crystal, space group, system, method, remark, result, expt.
YCl₃ (yttrium chloride), C2/m, "free-standing 2D crystal, 2 layers", PBE+D3(BJ), doubtful, orientationally averaged effective hole mass (harmonic average) 4.709 m₀, -
FeB-type TiSi (010) surface, -, 3.6 Å film, DFT-LDA, -, surface energy per unit area 2.33 J/m^2, -
β-TaNO (010) surface, P2₁/c, 10.1 Å film, WC, -, electron affinity χ 2.53 eV, -
Ga₃PAsSb (112̄0) surface, P3m1, 6.1 Å film, HSE, -, electron affinity χ 4.61 eV, -
fluorite-type Al₂Pt (111) surface, Fm3̄m, 10.2 Å film, GGA-PBE, -, density of states N(E) averaged over approximately EF ± 0.2 eV 0.385 states/eV per atom, -
Mg5CdO6, C2/m, "(100) surface, 13.9 Å film", GGA-PBE, -, mean distance to the closest neighbouring atom 2.095 Å; film thickness measured between the outermost atomic centers 12.71 Å; shortest interatomic distance 2.037 Å, -
GaIn₂P₂Sb, P3m1, "neutral In monovacancy (next to 1 P and 3 Sb), 24-atom cell", GGA-PBEsol, -, average outward movement of the atoms coordinating the defect site -0.472 Å; largest atomic shift in the host crystal 0.559 Å, -
Zn2HfSnO6, P21/c, -, MACE-MPA-0 (machine-learned potential), -, atomic volume 11.5 Å^3/atom, -
hcp Al (0001) surface, -, 11.7 Å film, GGA-PBE, -, mean distance to the closest neighbouring atom 2.855 Å; film thickness measured between the outermost atomic centers 9.545 Å; shortest interatomic distance 2.855 Å, -
CaAg, Cmcm, "(001) surface, 4.6 Å film", DFT-LDA, doubtful: it includes the strain energy of another functional's geometry, surface energy per unit area 0.84 J/m^2, -
marcasite-type OsP₂ (010) surface, -, 11.8 Å film, LAK, doubtful: it includes the strain energy of another functional's geometry, surface energy per unit area 1.67 J/m^2, -
CdO (cadmium oxide), Fm3̄m, -, GGA-PBE, -, atomic volume 13.5 Å^3/atom, volume = 12.94 Å³/atom (diffraction)
MoWSe₂Te₂, P6̄m2, "substitutional Bi impurity at the Te site, under +1.2% of biaxial strain in the (0001) plane, 25% Bi", PBE+D3(BJ), -, lattice constant a 3.416 Å; unit-cell parameter c 13.44 Å; average bond length at the dopant site (3 nearest neighbors) 2.948 Å; relative change in volume per atom 1.606 %, -
Fe-Co-Ni compound FeCoNi, Imm2, "(010) slab, 3.5 Å film", SevenNet-0 (machine-learned potential), -, surface energy per unit area 2.03 J/m^2, -
NbMo2, P-3m1, "neutral Nb vacancy, 27-atom cell", r²SCAN, -, average outward movement of the atoms coordinating the defect site -0.051 Å; largest atomic shift in the host crystal 0.106 Å, -
Pd₃PtGe₂Si₂, Pm, "substitutional Sn impurity at the Ge site (site 1 of 2), 12.5% Sn", r²SCAN, -, lattice constant a 5.718 Å; cell parameter along the b axis 3.577 Å; unit-cell parameter c 6.185 Å; average bond length at the dopant site (8 nearest neighbors) 2.736 Å; relative change in volume per atom 1.534 %, -
YAlN₂ (yttrium aluminum nitride), P4/mmm, -, HSE, -, theoretical bandgap energy 1.29 eV, -
Ag2GaAlO4, P-3m1, "Sc substituting for Al, 1 in 4", HSEsol, -, theoretical widest gap in the density of states around EF 2.232 eV; theoretical occupied-unoccupied gap 2.232 eV, -
CsRbCu₂O₄ (cesium rubidium copper oxide), Amm2, -, SevenNet-0 (machine-learned potential), -, VRH shear modulus G 9.57 GPa; E_VRH 25.85 GPa; ν_VRH 0.350; longitudinal wave velocity of the polycrystalline aggregate 3.259 km/s; polycrystalline shear wave velocity 1.564 km/s; Debye temperature from elastic constants 187.6 K, -
rhombohedral BaTiO3, R3m, "Fe substituting for Ti, 1 in 7", GGA-PBE, -, lattice constant a 5.731 Å; unit-cell parameter c 7.085 Å; average bond length at the dopant site (3 nearest neighbors) 1.847 Å; relative change in volume per atom -0.322 %, -
Ti2SiGe, C2/m, "(100) surface, 6.5 Å film", DFT-LDA, -, E_vac − EF 3.84 eV, -
Bi₃SbTe₆, P1, "substitutional As impurity at the Te site (site 1 of 6), 1 in 18", PBE+D3(BJ), -, lattice constant a 4.352 Å; cell parameter along the b axis 7.456 Å; unit-cell parameter c 10.31 Å; average bond length at the dopant site (3 nearest neighbors) 2.848 Å; relative change in volume per atom -2.276 %, -
Ga₃As₂P, I4̄m2, -, r²SCAN, -, lattice constant a 3.958 Å; unit-cell parameter c 16.76 Å; ρ 4.933 g/cm³; mean distance to the closest neighbouring atom 2.413 Å; shortest interatomic distance 2.386 Å, -
ZnSnP₂ (zinc tin phosphide), P4̄m2, "substitutional Ge impurity at the P site, 1 in 16", GGA-PBE, -, theoretical occupied-unoccupied gap 0.000 eV, -